Simulation summary

With DFT-r2SCAN, we obtain for fluorite-type niobium dihydride an electron-phonon coupling constant λ of 0.454 and an electrons' mean free path at 300 K of 6.635 nm.

Calculations on ZnPt (P-6m2) (on the lattice of LiPt) with DFT-PBEsol (remark: doubtful) yield an electron-phonon coupling constant λ of 0.262.

Calculations on fcc elemental silver (+3% shear strain between [110] and [001]) with DFT-PBEsol yield an electron-phonon coupling constant λ of 0.122 and an electrons' mean free path at 300 K of 52.49 nm. As measured, unstrained Ag (Fm-3m) has an electron–phonon coupling constant of 0.1 (empirical, from tunnelling, Tc and specific heat).

With DFT-r2SCAN, we obtain for β′-CuZn (at 12 GPa) an electron-phonon coupling constant λ of 0.238 and an electrons' mean free path at 300 K of 23.15 nm.

With DFT-PBEsol, we obtain for hexagonal AlWC2 (aluminum tungsten carbide) (P-6m2) (remark: doubtful) an electron-phonon coupling constant λ of 0.331.

With DFT-PBEsol, we obtain for rock-salt ZrN (Fm-3m) (+1.5% shear strain between [110] and [001]) an electron-phonon coupling constant λ of 0.690 and an electrons' mean free path at 300 K of 6.111 nm. Measurements on unstrained ZrN (Fm-3m) find an electron–phonon coupling constant of 0.67.

Calculations on indium monotelluride-II (at 8 GPa) with DFT-r2SCAN yield an electron-phonon coupling constant λ of 0.469 and an electrons' mean free path at 300 K of 10.49 nm. In experiments on InTe (Fm-3m) at ambient pressure, the electron–phonon coupling constant is 0.78 (polycrystal, by McMillan's formula, McMillan equation from Tc and calorimetric Debye temperature).

With DFT-r2SCAN, we obtain for cubic ZrW2 intermetallic (Fd-3m) an electron-phonon coupling constant λ of 0.207 and an electrons' mean free path at 300 K of 15.87 nm.